Simulation summary

As measured, ThB6 (Pm-3m) has a band gap of 0 eV (CaB6 type, a metal, no gap). ThB6 in Pm-3m, no. 221 was studied in r2SCAN meta-GGA, where its calculated band gap equals 0.00 eV.

Within DFT (PBE), VAlO3 in R-3, no. 148 is found to have a calculated band gap of 0.00 eV.

the PtSTe (11-20) surface in P3m1, no. 156 (thickness t = 7.7 Å) was studied in DFT (PBEsol), where its calculated band gap equals 0.00 eV.

the InAl2N2As (11-20) surface in P3m1, no. 156 (thickness t = 8.7 Å) was studied in DFT-LDA, where its calculated band gap equals 0.00 eV.

Within DFT-LDA, TlGaSSe in P3m1 is found to have a calculated band gap of 0.00 eV.

In2BiP in P4mm, no. 99 was studied in AM05, where its calculated band gap equals 0.00 eV.

Within DFT (PBE), the NaMoSO (11-20) surface in R3m, no. 160 (thickness t = 7.6 Å) is found to have a calculated band gap of 0.00 eV.

Within DFT (PBE), the (11-20) surface of Li2MgSnGe2 in R3m (4.5 Å film) is found to have a calculated band gap of 0.37 eV.

The (11-20) surface of HfSiC2 in P3m1 (8.4 Å film) was studied in GLLB-SC, where its calculated band gap equals 2.47 eV.

Within DFT (PBE), a sheet of HfSn2Te3S2Se is found to have a calculated band gap of 0.00 eV.

In experiments on bulk Si3N4 (amorphous), the band gap is 5.0 eV (approximate value). The (0001) surface of β-Si3N4 in P63/m (7.3 Å film) was studied in DFT (PBE), where its calculated band gap equals 1.92 eV.

Within DFT (PBEsol), MoIrO4 in P21/c, no. 14 is found to have a calculated band gap of 0.00 eV.

Within HSE06@PBE, a 2D sheet of SnMgO2 in Aem2, no. 39 (2-layer) is found to have a calculated band gap of 2.01 eV.

Within DFT-LDA, YInTe2Cl2 in Pc, no. 7 is found to have a calculated band gap of 1.49 eV.

the ordered MgS0.25Se0.75 (11-20) surface in P-6m2, no. 187 (thickness t = 11.1 Å) was studied in DFT (PBEsol), where its calculated band gap equals 2.22 eV.

As measured, bulk AlP (cubic, F-43m) has a band gap of 2.42 eV. Within DFT-LDA, the zinc-blende AlP (110) surface in F-43m, no. 216 (thickness t = 3.9 Å) is found to have a calculated band gap of 2.19 eV.

A sheet of NbSSe in P-3m1 (1 layer) was studied in PBE+D3(BJ), where its calculated band gap equals 0.00 eV.

Experiment gives ZnGeN2 (Pna21) a band gap of 3.4 eV (photoluminescence). Within DFT-LDA, ZnGeN2 in R3m is found to have a calculated band gap of 0.00 eV.

the wurtzite MgS (10-10) surface in P63mc, no. 186 (thickness t = 7.0 Å) was studied in HSE06@PBE, where its calculated band gap equals 4.36 eV.

A sheet of W2Mo2Te3Se5 was studied in DFT (PBE), where its calculated band gap equals 0.00 eV.

the CaCN2 (11-20) surface in R-3m, no. 166 (thickness t = 3.7 Å) was studied in r2SCAN meta-GGA, where its calculated band gap equals 4.00 eV.

Within r2SCAN+D3(BJ), Li3Cd in Fm-3m is found to have a calculated band gap of 0.00 eV.

ordered Al0.75In0.25As0.5Sb0.5 in Fmm2, no. 42 was studied in DFT (PBE), where its calculated band gap equals 0.42 eV.

A sheet of Sr2CuO2I2 in I4/mmm (2 layers) was studied in PBE+D3, where its calculated band gap equals 0.00 eV.

The (001) surface of Ag2In5 in C2/m (14.2 Å film) was studied in r2SCAN meta-GGA, where its calculated band gap equals 0.00 eV.

GeSi2N4 in R3m, no. 160 was studied in B3LYP, where its calculated band gap equals 4.51 eV.

CuAl2O4 spinel was studied in PBE+U, where its calculated band gap equals 0.00 eV.

the monoclinic ZnWO4 (010) surface (thickness t = 5.8 Å) was studied in HSE06@PBE, where its calculated band gap equals 5.21 eV.

HfZr2GeO8 in Pmmm, no. 47 was studied in HSE06@PBE, where its calculated band gap equals 3.20 eV.

When bulk CuBiOTe (P4/nmm) is measured, the band gap is 0.4 eV (optical measurement). Within DFT (PBEsol), the CuBiOTe (100) surface in P4/nmm, no. 129 (thickness t = 8.0 Å) (remark: doubtful: the gap is so narrow that the bands may be crossed or inverted) is found to have a calculated band gap of 0.07 eV.

When GaAlO3 (alloy, R-3c) is measured, the band gap is 6.45 eV (film, XPS energy-loss onset). Within DFT (PBEsol), GaAlO3 in R-3, no. 148 is found to have a calculated band gap of 4.03 eV.

Within r2SCAN meta-GGA, a (11-20) film of CsMgCl3 (about 7 Å thick (on the ordered crystal's own axes)) is found to have a calculated band gap of 5.63 eV.